First-principles data

Q: What does r2SCAN give for a Ni dopant on a Fe site (Ni_Fe) in potassium thallium iron oxide K2TlFeO4 (I-4, tetragonal) (1 of 4 replaced) (remark: not the ground state)?
A: The unit cell dimension a is 5.970 Å, the unit-cell edge length c is 7.677 Å, the mean dopant-site bond length (CN = 4) is 1.850 Å and the per-atom volume change ΔV/V0 is -0.737 %.

Q: What does r2SCAN give for a S dopant on a P site (S_P) (site 1 of 4) in ordered GaP0.5As0.5 (Pm, monoclinic) (1 of 8 replaced)?
A: The unit cell dimension a is 6.827 Å, the lattice parameter b is 3.965 Å, the unit-cell edge length c is 13.04 Å, the mean dopant-site bond length (CN = 4) is 2.471 Å and the per-atom volume change ΔV/V0 is 1.236 %.

Q: What does r2SCAN give for Ag2In2GeO6 (C2/m, monoclinic)?
A: The unit cell dimension a is 5.431 Å, the lattice parameter b is 9.468 Å and the unit-cell edge length c is 6.269 Å.

Q: What does r2SCAN give for Si substituting for Ga in PbGaBO4 (Pnma) (1 in 4)?
A: The unit cell dimension a is 6.866 Å, the lattice parameter b is 5.838 Å, the unit-cell edge length c is 8.133 Å, the mean dopant-site bond length (CN = 6) is 1.816 Å and the per-atom volume change ΔV/V0 is -5.391 %.

Task: estimate the r2SCAN result for a Fe dopant on a Cu site (Fe_Cu) (site 3 of 3) in Ti3Cu4Al intermetallic (Pmm2, orthorhombic) (1 of 16 replaced).
Answer: unit cell dimension a 3.035 Å, lattice parameter b 6.170 Å, unit-cell edge length c 5.912 Å, mean dopant-site bond length (CN = 14) 2.767 Å and per-atom volume change ΔV/V0 0.135 %

Task: estimate the PBEsol result for a Si dopant on a Mg site (Si_Mg) in magnesium vanadium oxide MgVO3 (Cmcm, orthorhombic) (1 of 6 replaced).
Answer: unit cell dimension a 5.202 Å, lattice parameter b 10.01 Å, unit-cell edge length c 5.218 Å, mean dopant-site bond length (CN = 5) 1.756 Å and per-atom volume change ΔV/V0 -2.004 %

Task: estimate the r2SCAN result for a Cd dopant on a Cr site (Cd_Cr) in manganese chromium fluoride MnCrF5 (C2/c, monoclinic) (doped with 16.7% cadmium).
Answer: unit cell dimension a 8.572 Å, lattice parameter b 6.339 Å, unit-cell edge length c 7.405 Å, mean dopant-site bond length (CN = 6) 2.204 Å and per-atom volume change ΔV/V0 1.196 %

Q: What does r2SCAN give for the lanthanum titanium oxide La5Ti2O12 (C2/m, monoclinic)?
A: The unit cell dimension a is 12.85 Å, the lattice parameter b is 6.072 Å and the unit-cell edge length c is 7.732 Å.

Q: What does r2SCAN give for Ti3AgCu4 intermetallic (Pmm2, orthorhombic)?
A: The unit cell dimension a is 2.644 Å, the lattice parameter b is 8.991 Å and the unit-cell edge length c is 4.744 Å.

Q: What does r2SCAN give for the tantalum nickel germanide TaNi2Ge3 (P4/mmm, tetragonal)?
A: The unit cell dimension a is 2.974 Å, the unit-cell edge length c is 9.492 Å, the density is 10.21 g/cm3, the mean nearest-neighbour distance is 2.562 Å and the Ge–neighbour distance averaged over the 4 closest atoms is 2.530 Å.

Task: estimate the r2SCAN result for Ge3SSeTe (P1, triclinic).
Answer: unit cell dimension a 3.964 Å, lattice parameter b 8.538 Å and unit-cell edge length c 9.452 Å

Task: estimate the r2SCAN result for the hafnium zinc carbide Hf2ZnC (P63/mmc, hexagonal).
Answer: unit cell dimension a 3.258 Å, unit-cell edge length c 14.18 Å, density 11.07 g/cm3, mean nearest-neighbour distance 2.439 Å and min. internuclear distance 2.265 Å

Task: estimate the PBEsol result for a Si dopant on an Al site (Si_Al) (site 1 of 2) in indium gallium aluminum arsenide In3Ga3Al2As8 (Cm, monoclinic) (1 of 6 replaced).
Answer: unit cell dimension a 7.138 Å, lattice parameter b 4.130 Å, unit-cell edge length c 26.97 Å, mean dopant-site bond length (CN = 4) 2.429 Å and per-atom volume change ΔV/V0 -0.009 %

Q: What does r2SCAN give for a Nb dopant on a Cr site (Nb_Cr) in magnesium cobalt chromium sulfide MgCoCrS4 (Imma, orthorhombic) (1 of 4 replaced)?
A: The unit cell dimension a is 7.104 Å, the lattice parameter b is 7.153 Å, the unit-cell edge length c is 9.926 Å, the mean dopant-site bond length (CN = 6) is 2.489 Å and the per-atom volume change ΔV/V0 is 1.605 %.

Task: estimate the PBEsol result for a (001)-oriented film of SrNi2Ga2 intermetallic (around 9 Å in thickness, indices relative to the ordered structure's axes).
Answer: unit cell dimension a 5.601 Å, lattice parameter b 10.34 Å, mean nearest-neighbour distance 2.458 Å and distance between the outermost atomic planes 8.373 Å

Q: What does r2SCAN give for Sc2AsS (R-3m, rhombohedral)?
A: The unit cell dimension a is 3.782 Å and the unit-cell edge length c is 18.53 Å.

Task: estimate the r2SCAN result for an O dopant on a N site (O_N) in tungsten nitride W2N (P63/mmc, hexagonal) (1 of 8 replaced).
Answer: unit cell dimension a 2.855 Å, unit-cell edge length c 10.31 Å, mean dopant-site bond length (CN = 6) 2.216 Å and per-atom volume change ΔV/V0 0.137 %

Q: What does r2SCAN give for MgZnGaAl2 intermetallic (I4mm, tetragonal)?
A: The unit cell dimension a is 3.989 Å and the unit-cell edge length c is 11.30 Å.

Task: estimate the r2SCAN result for a Te dopant on a Si site (Te_Si) in Ca3SiO (Imma, orthorhombic) (1 of 6 replaced).
Answer: unit cell dimension a 6.652 Å, lattice parameter b 9.422 Å, unit-cell edge length c 6.666 Å, mean dopant-site bond length (CN = 12) 3.422 Å and per-atom volume change ΔV/V0 0.711 %

Task: estimate the r2SCAN result for As substituting for Fe (next to 4 Fe and 4 Ga) in D03 Fe3Ga (Fm-3m) (1 in 24).
Answer: unit cell dimension a 5.824 Å, mean dopant-site bond length (CN = 8) 2.598 Å and per-atom volume change ΔV/V0 1.520 %

Q: What does r2SCAN give for La3Pd2Si2N3 (I4/mmm)?
A: The unit cell dimension a is 3.909 Å and the unit-cell edge length c is 22.46 Å.

Q: What does r2SCAN give for the lanthanum tin chloride La5Sn3Cl (P63/mcm, hexagonal)?
A: The unit cell dimension a is 9.667 Å and the unit-cell edge length c is 6.952 Å.
As measured, La5Sn3Cl (P63/mcm) has a = 9.603 Å.

Q: What does r2SCAN give for Cd substituting for Ag in Ag2ZnIn (I4/mmm) (1 in 16)?
A: The unit cell dimension a is 4.145 Å, the unit-cell edge length c is 8.352 Å, the mean dopant-site bond length (CN = 12) is 2.971 Å and the per-atom volume change ΔV/V0 is 0.905 %.

Task: estimate the HSE06 result for a Cd dopant on a Mg site (Cd_Mg) in magnesium carbide Mg2C3 (C2/m, monoclinic) (1 of 24 replaced).
Answer: unit cell dimension a 4.807 Å, lattice parameter b 4.672 Å, unit-cell edge length c 5.027 Å, mean dopant-site bond length (CN = 6) 2.448 Å and per-atom volume change ΔV/V0 0.907 %

Task: estimate the r2SCAN result for a Bi dopant on a Si site (Bi_Si) in platinum silicide PtSi2 (Pnnm, orthorhombic) (1 of 16 replaced).
Answer: unit cell dimension a 5.584 Å, lattice parameter b 6.068 Å, unit-cell edge length c 2.965 Å, mean dopant-site bond length (CN = 6) 2.828 Å and per-atom volume change ΔV/V0 4.782 %

Task: estimate the r2SCAN result for a F dopant on an O site (F_O) in Na2TlPO4 (I-42m, tetragonal) (1 of 16 replaced).
Answer: unit cell dimension a 5.639 Å, unit-cell edge length c 7.509 Å, average nearest-neighbor distance at the doped site 1.659 Å and per-atom volume change ΔV/V0 3.117 %

Q: What does r2SCAN give for the zirconium antimonide ZrSb (Cmcm, orthorhombic)?
A: The unit cell dimension a is 3.845 Å, the lattice parameter b is 10.49 Å and the unit-cell edge length c is 14.13 Å.

Q: What does HSE06 give for the lutetium zinc oxide Lu2ZnO4 (C2/m, monoclinic)?
A: The unit cell dimension a is 13.24 Å, the lattice parameter b is 3.461 Å and the unit-cell edge length c is 9.652 Å.

Q: What does r2SCAN give for an Au dopant on a Ni site (Au_Ni) (site 7 of 7) in IrNi7GeSi7 (Pm, monoclinic) (1 of 14 replaced)?
A: The unit cell dimension a is 5.242 Å, the lattice parameter b is 3.383 Å, the unit-cell edge length c is 11.44 Å, the mean dopant-site bond length (CN = 10) is 2.632 Å and the per-atom volume change ΔV/V0 is 2.222 %.

Q: What does HSE06 give for Ti substituting for Zr in PbZrO3 (Pbam) (1 in 8)?
A: The unit cell dimension a is 5.898 Å, the lattice parameter b is 11.73 Å, the unit-cell edge length c is 8.164 Å, the mean dopant-site bond length (CN = 6) is 2.012 Å and the per-atom volume change ΔV/V0 is -1.395 %.

Q: What does r2SCAN give for a Pb dopant on a Ta site (Pb_Ta) (next to 8 Nb) in Ta4Nb5 intermetallic (P-3m1, trigonal) (1 of 16 replaced)?
A: The unit cell dimension a is 4.689 Å, the unit-cell edge length c is 8.593 Å, the mean dopant-site bond length (CN = 8) is 2.936 Å and the per-atom volume change ΔV/V0 is 0.921 %.

Task: estimate the PBEsol result for the titanium tantalum telluride TiTa2Te4 (C2/m, monoclinic).
Answer: unit cell dimension a 14.80 Å, lattice parameter b 3.581 Å, unit-cell edge length c 6.703 Å, density 9.442 g/cm3, mean nearest-neighbour distance 2.752 Å and β (conventional cell) 114.3 deg